crystal; space group; system; functional; volume [Å3/atom]; measured
KMg4SbBi2; P4/mmm; +1.6% uniaxial strain along [001]; PET-OMAD-S (machine-learned potential); 31; -
Cu3Au-type Pt3Cd; -; (001) plane strained biaxially by -0.8%; DFT-r2SCAN; 16; -
t-LaNbO4; -; -; DFT (LDA); 13; LaNbO4 (C2/c): volume 13.95 Å³/atom (diffraction)
cadmium lanthanum oxide CdLa3O; Pm-3m; -; DFT-PBEsol; 25; -
Hf2N2S; Immm; -; DFT-PBEsol; 16; -
ordered In0.5Ga0.5P; Pmn21; -; DFT-PBEsol; 23; -
tantalum silicide Ta3Si; Pm-3m; -; AM05; 16; -
intermetallic Ni3Pd; Fmmm; -; DFT-HSE06; 12; -
intermetallic RhCu2Sn; C2/m; -; DFT-r2SCAN; 14; -
chalcopyrite ZnSiP2; I-42d; uniaxial [110] strain of -3%; PET-OMat-S (machine-learned potential); 19; -
vanadium selenide V2Se; P4/nmm; -; DFT (LDA); 15; -
intermetallic Au6LiAg; Cmmm; -; DFT-HSE06; 17; -